Simulation summary

monoclinic PbHg2Se2 (C2/m) was studied in r2SCAN with spin-orbit coupling, where its Eg (r2SCAN+SOC) equals 0.00 eV.
monoclinic SrCoSb2S5 (C2/c) was studied in DFT-r2SCAN, where its E_form equals -0.7 eV/atom.
Cr2ReO6 (P42/mnm) was studied in r2SCAN+U, where its volume equals 10 Å^3/atom. When Cr2ReO6 (P42/mnm) is measured, the volume is 10.22 Å³/atom (diffraction).
monoclinic scandia (Sc2O3) (Pc) (without spin polarization) was studied in DFT-r2SCAN, where its E_form equals -3.8 eV/atom. Measurements on Sc2O3 (Ia-3) find a formation enthalpy of -3.956 eV/atom (298 K, Kubaschewski thermochemical tables).
trigonal MgSbTe (P-3m1) was studied in r2SCAN+rVV10, where its volume equals 34 Å^3/atom.
The (100) surface of Zn2Ti3O8 (P-4) was studied in DFT-r2SCAN (remark: perhaps lowered by a distortion), where its surface energy equals 0.8 J/m2.
tetragonal ordered In0.8Al0.2P (I-4) was studied in DFT-HSE06, where its calculated band gap equals 1.9 eV. Measurements on In0.8Al0.2P (P63mc) find a band gap of 1.8 eV (nanostructure, 300 K, broad cathodoluminescence peak assigned to the shell).
monoclinic CuSc2O4 (P2_1/c) was studied in DFT-r2SCAN, where its volume equals 12 Å^3/atom.
Within r2SCAN+U, monoclinic Mg3MnFe4Mo4O16 (Cm) is found to have a maximum local moment m_max of 4.00 Bohr magnetons, a magnetization of 0.33 T and an energetic preference for ferromagnetism over the lowest-lying alternative ordering of -200 meV per magnetic atom.
monoclinic Si2O3I2 (C2) was studied in DFT-HSE06, where its calculated smallest direct gap equals 5.33 eV.
Within DFT-r2SCAN, orthorhombic Hf3WN6 (Cmc2_1) (without spin polarization) is found to have a calculated band gap of 2.0 eV.
triclinic Au2RuSe3 (P1) was studied in r2SCAN+rVV10, where its calculated band gap equals 0.0 eV.